HgZnSeTe in R3m by PET-OMat-S (machine-learned potential) → volume 30.1 Å³ per atom
Mn3Co4Ga in Cmmm, No. 65 by DFT (PBEsol) → volume 11.1 Å³ per atom
YSi3 in Cmcm, No. 63, P = 2 GPa by DFT-LDA → volume 17.6 Å³ per atom
BeZnSeTe in R3m, No. 160 by PET-MAD-S 1.6 (machine-learned potential) → volume 22.7 Å³ per atom
Pb2Zn3HgTe6 in C2/m, No. 12 by DFT (PBEsol) → volume 26.7 Å³ per atom
YbPd2Pt in P4/mmm, -1.6% biaxial strain in the (001) plane by r2SCAN+D3(BJ)-ATM → volume 16.5 Å³ per atom
ordered Sn0.125Ge0.625Si0.25 in Pmm2, No. 25 by DFT (r2SCAN) → volume 23.4 Å³ per atom
W2NiPt in Pmmm, No. 47 by EAM (force field) (remark: doubtful: it relaxed to a cell whose proportions differ from the given one's by over 8%) → volume 15.2 Å³ per atom
rocksalt InP in Fm-3m, No. 225, P = 1 GPa by vdW-DF-C09 → volume 20.8 Å³ per atom [measured: InP (F-43m) at ambient pressure: volume = 25.41 Å³/atom (diffraction)]
Mn2AlB2 MAB phase in Cmmm, No. 65 by MACE-MPA-0 (machine-learned potential) → volume 9.0 Å³ per atom [measured: volume = 9.35 Å³/atom (diffraction)]
alpha-SnO, uniaxial strain ε = +1.2% along [110] by HSE06+D3(BJ) → volume 16.7 Å³ per atom [measured: unstrained SnO (P4/nmm): volume = 18.13 Å³/atom (296 K, diffraction)]
CaZnSb2 in I4/mmm by DFT (r2SCAN) → volume 25.8 Å³ per atom
OF2 in Pnma, No. 62, P = 6 GPa by rev-vdW-DF2 → volume 10.6 Å³ per atom
Ta2TiWCo8 in P-4m2, No. 115 by DFT (r2SCAN) → volume 12.6 Å³ per atom
ZrS3 in P2_1/m, No. 11, uniaxial strain ε = -1.5% along [001] by GFN1-xTB (tight binding) (remark: doubtful: it relaxed to a cell whose proportions differ from the given one's by over 8%) → volume 18.8 Å³ per atom
TiW2Mn in P4/nmm, +1.2% biaxial strain in the (001) plane by SevenNet-l3i5 (machine-learned potential) → volume 15.0 Å³ per atom
Co3Zn2B2 in Cmmm, spins alternating (001) planes by DFT (PBEsol) → volume 9.5 Å³ per atom
BaSrZnBi2 in Cmc2_1, No. 36 by MACE-MPA-0 (machine-learned potential) → volume 36.1 Å³ per atom
Ti6IrBi in Pm-3, No. 200, P = 3 GPa by vdW-DF-cx → volume 16.2 Å³ per atom
C24H18N6 in P-1, No. 2, P = 0.5 GPa by rVV10 → volume 9.4 Å³ per atom [measured: C24H18N6 (P-1) at ambient pressure: volume = 10.20 Å³/atom (298 K, diffraction)]
Hf2SnGeO8 in Pmmn, No. 59 by DFT (r2SCAN) → volume 11.6 Å³ per atom
Ru5Co3 in Im-3m, No. 229 by DFT (r2SCAN) → volume 13.5 Å³ per atom
Ba5BiAsO2 in Cm, No. 8 by DFT (PBEsol) → volume 31.7 Å³ per atom
ScPdSn in P-62m, No. 189 by DFT (r2SCAN) → volume 19.5 Å³ per atom